Simulation summary

PBEsol+D3(BJ) run on InCu3O2 (space group R-3m), (0001) surface, 13.0 Å film finished: electron affinity χ = 4.0 eV
PET-MAD-S 1.6+D3(BJ) (machine-learned potential) run on ordered Al₀.₇₅Ga₀.₂₅As (space group P4̄3m) finished: cell volume per atom = 23 Å³/atom
PBEsol+D3 run on cubic spinel Ge₃N₄, neutral vacancy on the Ge sublattice (6-fold site), 28-atom host supercell finished: total magnetic moment per cell = 4 μ_B, maximum spin magnetic moment on a single atom = 0.221 μ_B
GLLB-SC run on GaAl3O6 (space group R-3) finished: calculated band gap = 7.7 eV; vs experiment: GaAl3O6 (alloy, R-3c): band gap 7.88 eV (film, XPS energy-loss onset)
PBEsol run on ordered Ga₀.₅Al₀.₅N(110) (space group P4/mmm), 16.6 Å thick film finished: specific surface energy = 1.2 J/m^2
PET-OMAD-S (machine-learned potential) run on Mo1 P3 Ta1 W1 (space group P3m1), Ti substituting for Ta, 1/4 substitution finished: ΔE_sub = -0.7 eV
PBE run on C5 Hf2 Ta2 W1 (space group Imm2) finished: average DOS within approximately ±0.4 eV of the Fermi level = 0.288 states/eV per atom
PBE+D3(BJ) run on ordered Sn₀.₇₅Ge₀.₂₅O₂ (space group C2/m), neutral vacancy on the Sn sublattice (site 2 of 2), 36-atom host supercell finished: calculated largest energy gap near the Fermi level = 1.201 eV, calculated gap between the highest occupied and lowest unoccupied levels = 0.000 eV
PBEsol run on rock-salt SrSe(110) (space group Fm3̄m), 13.2 Å thick film finished: specific surface energy = 0.8 J/m^2
r2SCAN run on ordered Hf₀.₂₅Zr₀.₇₅Al₃ (space group Amm2) finished: cell volume per atom = 17 Å³/atom
r2SCAN run on ilmenite-type MgSnO₃, Cu substituting for Mg, 1/8 substitution finished: total magnetic moment per cell = 1 μ_B, maximum spin magnetic moment on a single atom = 0.685 μ_B
BLYP run on Co1 Cu3 (space group Pmmm) finished: magnetic moment per atom = 0.4 μ_B/atom
HSE06@PBE run on orthorhombic GeS (space group Pnma), two-dimensional (2D) nanosheet, 3 layers thick finished: ionization potential = 5.3 eV; vs experiment: GeS (orthorhombic layered, Pnma): ionisation energy 5.74 eV (XPS)
r2SCAN+rVV10 run on ordered Hf₀.₅Zr₀.₅N (space group P4/mmm), ε_biaxial = +1%, strain plane (001) finished: average DOS within approximately ±0.4 eV of the Fermi level = 0.301 states/eV per atom
revPBE run on Mo (space group Im-3m), (111) surface, 7.3 Å film finished: average DOS within approximately ±0.2 eV of the Fermi level = 0.955 states/eV per atom
r2SCAN run on C2 N3 Nb5 (space group Cm), Hf substituting for Nb (site 3 of 5), 1/15 substitution finished: average DOS within approximately ±0.4 eV of the Fermi level = 0.460 states/eV per atom